{"formula": "CdZnTe2", "sg": "P-4m2", "xc": "PET-OMAD-S (machine-learned potential)", "elastic constant C44 [GPa]": 23.76, "Poisson's ratio (Hill average)": 0.324, "longitudinal speed of sound in a polycrystal [km/s]": 3.381, "transverse speed of sound in a polycrystal [km/s]": 1.726, "elastic Debye temperature [K]": 183.3}
{"formula": "TiSiC2", "sg": "P3m1, no. 156", "xc": "PET-OMAD-S (machine-learned potential)", "elastic constant C44 [GPa]": 65.66, "Poisson's ratio (Hill average)": 0.308, "longitudinal speed of sound in a polycrystal [km/s]": 8.948, "transverse speed of sound in a polycrystal [km/s]": 4.717, "elastic Debye temperature [K]": 693.8}
{"formula": "Al", "sg": "Fm-3m, no. 225", "case": "pressurized to 5 GPa", "xc": "PBEsol", "elastic constant C44 [GPa]": 50.86, "Poisson's ratio (Hill average)": 0.312, "longitudinal speed of sound in a polycrystal [km/s]": 7.494, "transverse speed of sound in a polycrystal [km/s]": 3.918, "elastic Debye temperature [K]": 525.5, "experiment": "Al (Fm-3m) at ambient pressure: longitudinal speed of sound = 6.42 km/s (298 K), transverse speed of sound = 3.04 km/s (polycrystal, 295 K), Debye temperature = 394 K (moderate-temperature value); Al (fcc, Fm-3m) at ambient pressure: C44 = 28.2 GPa (298 K), Poisson's ratio = 0.33"}
{"formula": "Ta2VTiC2", "sg": "P3m1, no. 156", "xc": "MACE-MPA-0 (machine-learned potential)", "elastic constant C44 [GPa]": 40.87, "Poisson's ratio (Hill average)": 0.339, "longitudinal speed of sound in a polycrystal [km/s]": 5.517, "transverse speed of sound in a polycrystal [km/s]": 2.720, "elastic Debye temperature [K]": 387.1}
{"formula": "HgZnSe2", "sg": "R3m, no. 160", "xc": "PBEsol", "elastic constant C44 [GPa]": 17.71, "Poisson's ratio (Hill average)": 0.347, "longitudinal speed of sound in a polycrystal [km/s]": 3.448, "transverse speed of sound in a polycrystal [km/s]": 1.669, "elastic Debye temperature [K]": 189.5}
{"formula": "anatase TiO2", "sg": "I41/amd", "case": "at 2.5 GPa", "xc": "PET-OMAD-S (machine-learned potential)", "elastic constant C44 [GPa]": 39.29, "Poisson's ratio (Hill average)": 0.372, "longitudinal speed of sound in a polycrystal [km/s]": 8.308, "transverse speed of sound in a polycrystal [km/s]": 3.753, "elastic Debye temperature [K]": 564.1, "experiment": "TiO2 (P42/mnm) at ambient pressure: Poisson's ratio = 0.28 (296 K, purity 99.6%, sample density 4.01 g/cm3); TiO2 (phase not stated) at ambient pressure: Debye temperature = 760 K (calorimetric, low-temperature limit); TiO2 (rutile, P42/mnm) at ambient pressure: longitudinal speed of sound = 9.21 km/s, transverse speed of sound = 5400 m/s (average value)"}
{"formula": "tetragonal LaVO4", "sg": "I41/amd", "xc": "PET-OMAD-S (machine-learned potential)", "elastic constant C44 [GPa]": 20.09, "Poisson's ratio (Hill average)": 0.286, "longitudinal speed of sound in a polycrystal [km/s]": 4.695, "transverse speed of sound in a polycrystal [km/s]": 2.571, "elastic Debye temperature [K]": 342.6}
{"formula": "MoH2", "sg": "I4/mmm, no. 139", "case": "same cell size and shape as TiH2", "xc": "PET-MAD-S 1.6 (machine-learned potential)", "remark": "doubtful: it relaxed to a cell whose proportions differ from the given one's by over 8%", "elastic constant C44 [GPa]": 122.2, "Poisson's ratio (Hill average)": 0.249, "longitudinal speed of sound in a polycrystal [km/s]": 6.666, "transverse speed of sound in a polycrystal [km/s]": 3.855, "elastic Debye temperature [K]": 659.1}
{"formula": "TiMoC", "sg": "P3m1, no. 156", "xc": "PET-OMat-S (machine-learned potential)", "remark": "doubtful: the cell is unstable against strain in DFT", "elastic constant C44 [GPa]": 65.49, "Poisson's ratio (Hill average)": 0.317, "longitudinal speed of sound in a polycrystal [km/s]": 6.934, "transverse speed of sound in a polycrystal [km/s]": 3.591, "elastic Debye temperature [K]": 513.2}
{"formula": "Hf2CO", "sg": "R-3m, no. 166", "xc": "MACE-MPA-0 (machine-learned potential)", "elastic constant C44 [GPa]": 93.07, "Poisson's ratio (Hill average)": 0.280, "longitudinal speed of sound in a polycrystal [km/s]": 5.241, "transverse speed of sound in a polycrystal [km/s]": 2.899, "elastic Debye temperature [K]": 417.8}
{"formula": "γ-VH2", "xc": "PBEsol", "elastic constant C44 [GPa]": 101.2, "Poisson's ratio (Hill average)": 0.283, "longitudinal speed of sound in a polycrystal [km/s]": 8.103, "transverse speed of sound in a polycrystal [km/s]": 4.457, "elastic Debye temperature [K]": 813.0}
{"formula": "TaVMoP3", "sg": "P3m1, no. 156", "xc": "PET-OMat-S (machine-learned potential)", "elastic constant C44 [GPa]": 177.8, "Poisson's ratio (Hill average)": 0.231, "longitudinal speed of sound in a polycrystal [km/s]": 6.627, "transverse speed of sound in a polycrystal [km/s]": 3.918, "elastic Debye temperature [K]": 528.7}